At the CAM-B3LYP level, CuKSe in #129 shows a calculated smallest direct gap of 4.140 eV.
At the DFT-HSE06 level, Pt4CoCu3O8 in R-3m shows a calculated band gap of 0.00 eV.
At the HISS level, Al$_4$CuMnNi$_2$ in #123 shows a density of states within about 0.2 eV of the Fermi level of 0.252 states/eV per atom, a spin polarisation near the Fermi level of -19.70 % and a largest spin moment on one atom of 3.715 μB.
According to DFT-PBEsol, double perovskite La$_2$LiO$_6$Ru ((001) in-plane biaxial strain of +2.4%) has a volume of 12.4 Å³/atom. Experimentally, unstrained La2LiO6Ru (P21/c) has a volume of 12.20 Å³/atom (diffraction).
According to HISS, MgNbCu2 in Fm-3m has a volume of 14.8 Å³/atom.
According to PBEsol+D3, C$_6$H$_{18}$N$_8$O$_6$Se$_2$ in #2 has a mean electron mass of 2.09 m_e.
At the GLLB-SC level, O$_4$Sn$_2$Ti in #135 (uniaxial strain ε = -3% along [110]) shows a calculated smallest direct gap of 1.868 eV. When O4Sn2Ti (P42/mbc) is measured, the optical gap is 1.5 eV (roughly, the onset of the photovoltage, at an unstated temperature, by surface photovoltage spectroscopy, on a powder).
According to MS1, Cl$_6$RaSi in #148 has a mean electron mass of 0.61 m_e.
According to TASK, Al$_4$AsGaP$_4$ in #82 has a calculated band gap of 2.47 eV.
At the MACE-MPA-0 (machine-learned potential) level, CoGeTi in #194 shows an elastic Debye temperature of 402.2 K.
According to r²SCAN+D3(BJ), CdI$_6$Mg$_2$ in #12 has a volume of 35.1 Å³/atom.
According to DFT-HSE06, AgMgPd$_2$ in #216 (remark: without LO-TO splitting) has a top optical phonon of 230 cm-1.
At the HSE12 level, LaCu2Ga2 in P4/nmm (on the lattice of SrCu2Ga2) shows a calculated band gap of 0.00 eV.
According to DFT-HSE06, MgMn$_3$SSe$_3$ in #156 has a largest spin moment on one atom of 4.543 μB.
According to DFT-PBEsol, CoIrMnSn in #216 has a net moment of 1.25 μB/atom.
At the PET-OMat-S (machine-learned potential) level, HgMgS$_3$SeZn$_2$ in #8 (remark: without LO-TO splitting) shows a top optical phonon of 328 cm-1.